{"formula": "Bi2 O9 S3", "sg": "P21/c", "xc": "r2SCAN meta-GGA", "depth of the self-trapped hole's level [eV]": 2.70, "hole self-trapping energy [eV]": 1.17}
{"formula": "ordered ZnTe0.2Se0.8", "sg": "I-4", "xc": "DFT-LDA", "shear modulus [GPa]": 30, "Young's modulus [GPa]": 78}
{"formula": "Cs2 Mg3 P4 Sn1", "sg": "Ibam", "case": "(001) surface plane", "xc": "r2SCAN meta-GGA", "surface energy [J/m²]": 0.26}
{"formula": "olivine-type Mg2GeSe4", "experiment": "band gap = 2.02 eV (orthorhombic, single crystal)", "xc": "HSE06 hybrid DFT", "calculated least direct gap [eV]": 2.55}
{"formula": "Fe1 Ga1 Mn1", "sg": "Pnma", "case": "(210) surface plane", "xc": "RPBE", "adsorption energy of H by RPBE [eV]": -0.62}
{"formula": "karrooite (magnesium dititanate)", "experiment": "density = 3.66 g/cm³ (theoretical full density)", "xc": "r²SCAN+rVV10", "density [g/cm³]": 3.68, "energy above competing phases [meV/atom]": 8, "cohesive energy [eV/atom]": 6.55}
{"formula": "Ge1 S3 Sc4", "sg": "I4/mmm", "xc": "r2SCAN meta-GGA", "remark": "100% if the elements aren't told apart", "share of the equilibrium shape on its main form of face [%]": 68}
{"formula": "Bi1 Mg2 O4", "sg": "P2221", "xc": "HSE06 hybrid DFT", "calculated band gap [eV]": 1.38}
{"formula": "Al1 Cd1 Ni1 O4", "sg": "C2/c", "xc": "r2SCAN meta-GGA", "volume [Å³ per atom]": 10.7}
{"formula": "Bi1 Nb1 O6 Ti1", "sg": "Pna21", "xc": "r²SCAN+rVV10", "volume [Å³ per atom]": 12.2}
{"formula": "hollandite-type manganese dioxide", "experiment": "MnO2 (Braunstein): formation enthalpy = -520 kJ/mol (298 K)", "xc": "HSE06 hybrid DFT", "formation energy [eV per atom]": -1.63}
{"formula": "In1 Ti2 Zn1", "sg": "P4/mmm", "xc": "r2SCAN meta-GGA", "formation energy [eV per atom]": -0.28}
{"formula": "Mg4 S1 Se2 Te1", "sg": "P-4m2", "case": "copper on the magnesium site", "xc": "the study of a defect (r²SCAN+rVV10, against HSE06's band edges, with one trapped carrier's self-interaction removed)", "defect's formation energy in mid-gap, under the growth that favours it [eV]": 0.55}
{"formula": "Ca3 In2 O6", "sg": "Pbam", "xc": "r2SCAN meta-GGA", "bulk modulus [GPa]": 117}
{"formula": "Zr5Sb3N", "sg": "P63/mcm", "xc": "r2SCAN meta-GGA", "formation energy [eV per atom]": -1.05}
{"formula": "N1 O6 Ta3", "sg": "Cm", "case": "(110) surface plane", "xc": "r2SCAN meta-GGA", "adsorption energy of H2O on a metal or metalloid ion [eV]": -1.54}
{"formula": "Cs1 Gd1 Hg1 Te3", "sg": "Cmcm", "xc": "r²SCAN+rVV10", "volume [Å³ per atom]": 37.1}
{"formula": "Zr4Pd2N", "sg": "Fd-3m", "xc": "RPBE", "remark": "−1.17 eV on another face", "adsorption energy of H by RPBE [eV]": -0.969}
{"formula": "wurtzite CdTe", "sg": "P63mc", "experiment": "CdTe (P63mc): band gap = 1.47 eV (film, UV-Vis absorption)", "xc": "HSE06 hybrid DFT", "calculated band gap [eV]": 1.61}
{"formula": "O20 Sn7 Ti3", "sg": "Cmmm", "xc": "HSE06 hybrid DFT", "calculated band gap [eV]": 3.75}
{"formula": "Cd1 Ga4 P4 S1", "sg": "Cm", "xc": "HSE06+D3", "formation energy [eV per atom]": -0.52}
{"formula": "népouite (nickel silicate hydroxide)", "sg": "P31m", "xc": "r²SCAN+U+rVV10", "volume [Å³ per atom]": 9.7}
{"formula": "Cu2Al2SeS3", "sg": "C2", "xc": "r2SCAN meta-GGA", "formation energy [eV per atom]": -0.92}
{"formula": "Fe1 Mn2", "sg": "I4/mmm", "xc": "r2SCAN meta-GGA", "volume [Å³ per atom]": 13.0}